Compound  Symmetry  Functional  Result  lab value
W-Ga compound WGa4  Im-3m  r2SCAN  magnetic moment 0.00 μB per atom  -
calcium niobium oxide CaNb2O6  P-3  r2SCAN  theoretical density 4.46 g/cm3; E_coh 6.65 eV atom⁻¹  CaNb2O6 (Pbcn): density 4.72 g/cm³
YMoSbO6  Pca21  PBEsol  magnetic moment 0.00 μB per atom  -
Sr-Cu-Zn compound SrCuZn  Pnma  r2SCAN  total solar absorptance of a smooth, flat surface 34 %; plasmonic FOM (−Re ε/Im ε) at 555 nm 0.60; reflectance at 555 nm 65 %; luminous transmittance in daylight (10 nm film) 27 %; reflectance difference between polarizations at 555 nm 14 points; plasma frequency anisotropy ωp,mid/ωp,max along the principal axes 0.70  -
Pb2MgTeO6  R-3  r2SCAN  V/N 12.8 Å^3/atom  Pb2MgTeO6 (Fm-3m): volume 12.79 Å³/atom (diffraction)
YNiSn  P-62m  r2SCAN  magnetic moment 0.00 μB per atom  -
V-Mo compound VMo7  Im-3m  r2SCAN  theoretical density 9.77 g/cm3; ΔE vs. competing phases 5 meV per atom; E_coh 5.56 eV atom⁻¹; density of states at the Fermi level 0.51 per eV per atom  -
potassium lithium titanium selenide KLi3TiSe4  R3m  r²SCAN+rVV10  calculated minimum direct energy gap 2.77 eV  -
GaTeBr3Cl4  Cm  r²SCAN+D4  nuclear quadrupole resonance frequency of ⁷⁹Br 250.0 MHz  -
lithium indium arsenide Li2InAs  Fm-3m  r²SCAN+rVV10  calculated band gap Eg 0.00 eV  -
TlSbO2  C2/c  r²SCAN+rVV10  V/N 19.9 Å^3/atom  -
cesium zinc gold chloride CsZnAuCl4  C2  r²SCAN+rVV10  magnetic moment 0.00 μB per atom  -